{"compound": "K3Na(SO4)2 (tripotassium sodium disulfate)", "space_group": "P-3m1", "method": "HSE06 hybrid DFT", "E_f [eV atom⁻¹]": -1.9}
{"compound": "CaLaIO6", "space_group": "P-31c", "method": "DFT (PBE)", "E_f [eV atom⁻¹]": -1.8}
{"compound": "WF3 (tungsten trifluoride)", "space_group": "Pm-3m", "method": "PBE0", "E_f [eV atom⁻¹]": -2.1}
{"compound": "Hg2B6O11", "space_group": "P1", "method": "DFT (PBE)", "E_f [eV atom⁻¹]": -1.9}
{"compound": "Pb2MgF6", "space_group": "P3m1", "method": "r²SCAN+rVV10", "E_f [eV atom⁻¹]": -3.0}
{"compound": "RbNaZrF6", "space_group": "P4/nmm", "method": "r2SCAN meta-GGA", "E_f [eV atom⁻¹]": -3.6}
{"compound": "TlAsS2", "space_group": "P21", "method": "r²SCAN+rVV10", "E_f [eV atom⁻¹]": -0.3}
{"compound": "La2Mn2GeO7", "space_group": "P-421m", "method": "r2SCAN meta-GGA", "E_f [eV atom⁻¹]": -2.7}
{"compound": "Nb2AgC", "space_group": "P63/mmc", "method": "r2SCAN meta-GGA", "E_f [eV atom⁻¹]": -0.3}
{"compound": "CsCaBi", "space_group": "P63/mmc", "method": "HSEsol", "E_f [eV atom⁻¹]": -0.6}
{"compound": "CsClO4 (cesium perchlorate)", "space_group": "P21/m", "observed": "CsClO4 (Pnma): formation enthalpy -443.1 kJ/mol (298.15 K, evaluated thermochemical table)", "method": "r2SCAN meta-GGA", "E_f [eV atom⁻¹]": -0.8}
{"compound": "NbF2", "space_group": "P42/mnm", "method": "r2SCAN meta-GGA", "E_f [eV atom⁻¹]": -2.3}
{"compound": "AgSbCl6", "space_group": "R-3", "method": "DFT (PBE)", "E_f [eV atom⁻¹]": -0.6}
{"compound": "ZnGe2P2", "space_group": "I41/amd", "method": "r2SCAN meta-GGA", "E_f [eV atom⁻¹]": -0.2}
{"compound": "BaBiCuS3", "space_group": "Cmcm", "method": "r2SCAN meta-GGA", "E_f [eV atom⁻¹]": -1.1}
{"compound": "VNiSb2", "space_group": "Pmma", "method": "r2SCAN meta-GGA", "E_f [eV atom⁻¹]": -0.2}
{"compound": "C3HS2Cl3", "space_group": "P-1", "method": "r²SCAN+D4", "E_f [eV atom⁻¹]": -0.1}
{"compound": "K3FeCl5", "space_group": "C2/c", "method": "r²SCAN+U+rVV10", "E_f [eV atom⁻¹]": -1.9}
{"compound": "CeNi5Si3", "space_group": "Cmcm", "method": "r2SCAN meta-GGA", "E_f [eV atom⁻¹]": -0.7}
{"compound": "antiperovskite Fe3SnN", "space_group": "Pm-3m", "method": "DFT (PBE)", "E_f [eV atom⁻¹]": 0.0}
{"compound": "LiLa2MnO6", "space_group": "R-3", "method": "r²SCAN+U", "E_f [eV atom⁻¹]": -2.8}
{"compound": "Mn2PdF6", "space_group": "P-31m", "method": "r²SCAN+U", "E_f [eV atom⁻¹]": -2.4}
{"compound": "LiMg3PbBi", "space_group": "Pmm2", "method": "r2SCAN meta-GGA", "E_f [eV atom⁻¹]": -0.3}
{"compound": "Pd2Cu2Au5In3", "space_group": "P4/mmm", "method": "r2SCAN meta-GGA", "E_f [eV atom⁻¹]": -0.2}
{"compound": "antifluorite diiridium phosphide", "method": "DFT (PBE)", "E_f [eV atom⁻¹]": -0.4}
{"compound": "M'-lutetium tantalate", "space_group": "P2/c", "method": "DFT (PBEsol)", "E_f [eV atom⁻¹]": -3.3}
{"compound": "SrZnBr4", "space_group": "I41/amd", "method": "r²SCAN+rVV10", "E_f [eV atom⁻¹]": -1.7}
{"compound": "ordered MnIn0.25Al0.75", "space_group": "P4/mmm", "method": "r2SCAN meta-GGA", "E_f [eV atom⁻¹]": -0.2}
{"compound": "TaNbS", "space_group": "P4/nmm", "method": "r²SCAN+rVV10", "E_f [eV atom⁻¹]": -0.7}
{"compound": "NeSn2O2", "space_group": "I4/mmm", "method": "r²SCAN+rVV10", "E_f [eV atom⁻¹]": -1.1}
{"compound": "Tl5O4F2", "space_group": "C2/m", "method": "r²SCAN+rVV10", "E_f [eV atom⁻¹]": -1.1}
{"compound": "BaPr2NiO5", "space_group": "Immm", "method": "r²SCAN+U", "E_f [eV atom⁻¹]": -3.0}